First-principles data

Calculations on neutral interstitial silicon (Si_i) in hexagonal LaZnSi in P63/mmc (pure-element reservoirs, 36-atom supercell) with DFT (PBEsol) yield an E_f of 0.57 eV.
Calculations on monoclinic SrHf14Si9 in C2/m (pair arrangement: intermediate) with DFT (PBEsol) (remark: doubtful) yield a binding energy Eb of the defect pair (negative for attraction) of 0.067 eV.
When KI (Fm-3m) is measured, the volume is 44.09 Å³/atom (diffraction). Calculations on NaCl-type potassium iodide with LAK yield a volume of 44.0 Å3/atom.
Calculations on a freestanding sheet of monoclinic FeNb2S6 in C2/m (2-layer-thick film) with hybrid DFT (HSE06) (remark: doubtful: the cells may be in different spin or electronic states, so their differences needn't come from the stated change) yield a net spin moment of 0.24 Bohr magnetons per atom.
Calculations on N substituting for O (site 1 of 3) in TmAl3B4O12 in R32 (1 in 24) with hybrid DFT (HSE06) yield a calculated energy gap between occupied and unoccupied states of 3.747 eV, a M_tot per cell of 5 Bohr magnetons and a maximum local spin moment of 1.983 Bohr magnetons.
With DFT (PBEsol), we obtain for cobalt-site iridium (IrCo) in orthorhombic CoPt3 in Pmmm (1/8 substitution) a density of states within about 0.4 eV of the Fermi energy of 1.257 states/eV per atom, a spin polarisation of the electronic states near the Fermi level of -21.77 %, a M_tot per cell of 20.51 Bohr magnetons and a maximum local spin moment of 2.008 Bohr magnetons.
With hybrid DFT (HSE06), we obtain for a slab model of the (100) surface of V5Mo2 (around 9 Å thick, {332} surface in the parent cubic setting, substitutional Nb on the outermost V sites) a work function of 3.49 eV.
With SevenNet-0 (machine-learned potential), we obtain for tetragonal Mn3CuIn4 in I4/mmm (remark: not the ground state) a bulk modulus of 74 GPa.
As measured, bulk LiMgN (alloy, Fm-3m) has a band gap of 3.2 eV (photoacoustic spectroscopy). With GW (G0W0@r²SCAN), we obtain for a half-Heusler lithium magnesium nitride(1 1 0) slab (5.3 Å thick layer) a calculated min. direct gap of 2.723 eV.
Calculations on neutral interstitial tellurium (Te_i) in trigonal Pt5S4Se3Te3 in P3m1 (pure-element reservoirs, 45-atom supercell) with rVV10 (remark: doubtful: the cell, or its vacuum, may be too small for this result) yield an E_f of 2.39 eV.
Calculations on an orthorhombic VPd2(1 0 0) slab in Immm (12.1 Å thick layer) with hybrid DFT (HSE06) yield a work function of 4.22 eV.
With DFT (PBEsol), we obtain for cubic PbNbF6 in Fm-3m (remark: doubtful: a missing or small moment may come from starting with too little spin, or none) a density of states within about 0.2 eV of the Fermi energy of 1.835 states/eV per atom.
Calculations on a slab model of the (010) surface of LiFePb2O6 (ca. 8 Å thick, in the ordered crystal's own setting, outermost Pb sites occupied by Hf) with hybrid DFT (HSE06) (remark: doubtful: the cells may be in different spin or electronic states, so their differences needn't come from the stated change) yield a maximum local spin moment of 3.358 Bohr magnetons.
Calculations on a neutral missing zirconium atom (VZr) in hexagonal ZrNi2Zn3 in P6/mmm (supercell of 36 atoms) with HSE03 yield a density of states within about 0.4 eV of the Fermi energy of 0.505 states/eV per atom.
With DFT (r2SCAN), we obtain for tetragonal NdIrInGa4 in P4/mmm a net spin moment of 0.45 Bohr magnetons per atom.
Calculations on a monoclinic SbVO4(0 0 1) slab in P21/c (5.2 Å thick layer) with WC (remark: not the ground state) yield a net spin moment of 0.00 Bohr magnetons per atom.
Calculations on a neutral calcium antisite on the plutonium site (CaPu) in rhombohedral CaPuO4 in R-3m (supercell of 24 atoms) with DFT (r2SCAN) (remark: doubtful) yield a density of states within about 0.4 eV of the Fermi energy of 0.177 states/eV per atom and a spin polarisation of the electronic states near the Fermi level of 88.25 %.
Calculations on MnAu3 in I4/mmm with DFT (PBEsol) yield a net spin moment of 1.06 Bohr magnetons per atom.
Calculations on Cd substituting for Al in V2Ir3Al in P4/mmm (1 in 4) with r²SCAN+SOC yield a density of states within about 0.4 eV of the Fermi energy of 0.813 states/eV per atom.
Calculations on sulfur-site selenium (SeS) (5-fold site) in orthorhombic CsPS3 in Immm (1/18 substitution) with hybrid DFT (HSE06) yield a length of lattice vector a of 7.353 Å, a b-axis lattice constant of 9.387 Å, a c-axis length of 9.704 Å, a mean distance between the dopant and the closest atom of 2.129 Å and a relative change in volume per atom of 0.693 %.
Calculations on copper-site rhodium (RhCu) (site 2 of 2) in kesterite Cu2ZnGeTe4 (1/8 substitution) with DFT-LDA (remark: doubtful: it includes the strain energy of another functional's geometry) yield a substitution energy E_sub of 0.61 eV.
With DFT (PBEsol), we obtain for YScTe3 in P21/m a wavenumber of the lowest-lying optical phonon at the Brillouin zone centre (negative if imaginary) of 31.69 cm⁻¹.
Calculations on a neutral missing sodium atom (VNa) (site 2 of 2) in monoclinic sodium manganese orthosilicate in Pc (pure-element reservoirs, 32-atom supercell) with DFT (PBEsol) yield an E_f of 2.35 eV.
Calculations on trigonal TiMn2O6 in P-31m with EV93 (remark: not the ground state) yield a CBM effective mass of 0.90 m₀.
Calculations on a tetragonal Rb4SSe(1 0 1) slab in P4/mmm (4.5 Å thick layer) with r²SCAN+D3(BJ) yield an IP of 2.98 eV.
With DFT-LDA, we obtain for CuAlTe2 in Pm (remark: doubtful: it includes the strain energy of another functional's geometry) a heat of formation of -0.25 eV per atom.
Calculations on a cubic YPtPdIn(1 1 0) slab in F-43m (4.7 Å thick layer) with DFT (PBEsol) yield a work function of 3.38 eV.
With DFT (PBEsol), we obtain for a neutral chromium antisite on the lithium site (CrLi) (site 2 of 2) in orthorhombic Li5CrCl8 in Cmmm (supercell of 28 atoms) a M_tot per cell of 11 Bohr magnetons and a maximum local spin moment of 3.439 Bohr magnetons.
Calculations on sulfur-site antimony (SbS) (site 1 of 2) in monoclinic SrCa5S6 in C2/m (1/18 substitution) with DFT (r2SCAN) yield a substitution energy E_sub of 4.52 eV.
With r²SCAN+SOC, we obtain for Ga substituting for Sb in ZrPd2Sb in P63/mmc (1 in 8) (remark: doubtful: it includes the strain energy of another functional's geometry) a substitution energy E_sub of -0.35 eV.
Calculations on tetragonal Au6CuIn2 in P42/mnm with DFT (PBEsol) yield a density of states within about 0.4 eV of the Fermi energy of 0.243 states/eV per atom.
Calculations on the (100) surface of CaAu2GaAl in I-4m2 (4.1 Å film) with r²SCAN+SOC yield a work function of 3.87 eV.